wurtzite indium(III) phosphide (space group P6₃mc, No. 186) was studied in AM05, where its conduction-band effective mass equals 0.06 m0. Measurements on InP (P63mc) find an electron mass of 0.078 m_e (nanostructure, along c, magneto-photoluminescence up to 29 T).

NbRuRhAl (space group P4mm, No. 99) was studied in DFT-r2SCAN, where its DOS near EF (about ±0.2 eV) equals 0.600 states/eV per atom, its average electron speed at the Fermi level equals 4.317 10⁵ m/s, its ħω_p (directional average) equals 4.883 eV, its ab-plane unscreened plasma frequency equals 5.068 eV, its ωp ∥ c equals 4.488 eV and its directionally averaged resistivity–mean free path product equals 10.84 10⁻¹⁶ Ω m².

Within PW91, NiAs-type scandium monotelluride is found to have a DOS near EF (about ±0.2 eV) of 0.807 states/eV per atom, an average electron speed at the Fermi level of 3.286 10⁵ m/s, a G_VRH of 32.97 GPa, a polycrystalline Young's modulus (Hill) of 84.26 GPa, a C11 of 88.85 GPa and a C12 of 34.63 GPa.

WMoGe₂Si₂ (space group P4mm, No. 99) was studied in DFT (LDA), where its DOS near EF (about ±0.2 eV) equals 0.147 states/eV per atom.

Within DFT-PBE, fcc palladium (+1.5% biaxial strain parallel to (001)) is found to have a DOS near EF (about ±0.2 eV) of 2.112 states/eV per atom, an average electron speed at the Fermi level of 2.949 10⁵ m/s, a ħω_p (directional average) of 7.415 eV, an ab-plane unscreened plasma frequency of 7.421 eV, an ωp ∥ c of 7.404 eV and a directionally averaged resistivity–mean free path product of 4.136 10⁻¹⁶ Ω m². As measured, unstrained Pd (Fm-3m) has a plasma energy of 5.5 eV, a plasma energy of 6.5 eV (crystalline, Drude fit) and a plasma energy of 5.67 eV (from infrared Drude fit, optical).

Within DFT-PBE, AlB2-type tantalum diboride is found to have a DOS near EF (about ±0.2 eV) of 0.344 states/eV per atom, an average electron speed at the Fermi level of 8.585 10⁵ m/s, a G_VRH of 203.9 GPa, a polycrystalline Young's modulus (Hill) of 500.0 GPa, a C11 of 600.3 GPa and a C12 of 144.8 GPa. Measurements on TaB2 (P6/mmm) find a shear modulus of 228 GPa (powder) and a Young's modulus of 550 GPa.

AlBPSb (space group P3m1, No. 156) (lattice parameters set to GaBPSb values) was studied in DFT (LDA), where its theoretical band gap equals 0.73 eV.

Within DFT-r2SCAN, rock-salt ScP (space group Fm-3m) (at 16 GPa) is found to have a theoretical band gap of 0.00 eV. As measured, ScP (Fm-3m) at ambient pressure has a band gap of 1.1 eV.

2H-tin(IV) sulfide was studied in PBE+D3(BJ), where its incompressibility equals 36 GPa. As measured, SnS2 (P-3m1) has a bulk modulus of 29 GPa (berndtite, single crystal, isothermal, linear P-V fit to 5 GPa, static compression).

Within DFT-PBE, NaI (space group Fm-3m) (at 2 GPa) is found to have a conduction-band effective mass of 0.26 m0.

HfV₂NbN₄ (space group P-6m2, No. 187) was studied in DFT-r2SCAN, where its incompressibility equals 310 GPa.

Within DFT-PBEsol, TiSiC₂ (space group R3m, No. 160) is found to have a total (electronic + ionic) dielectric constant of 20.1.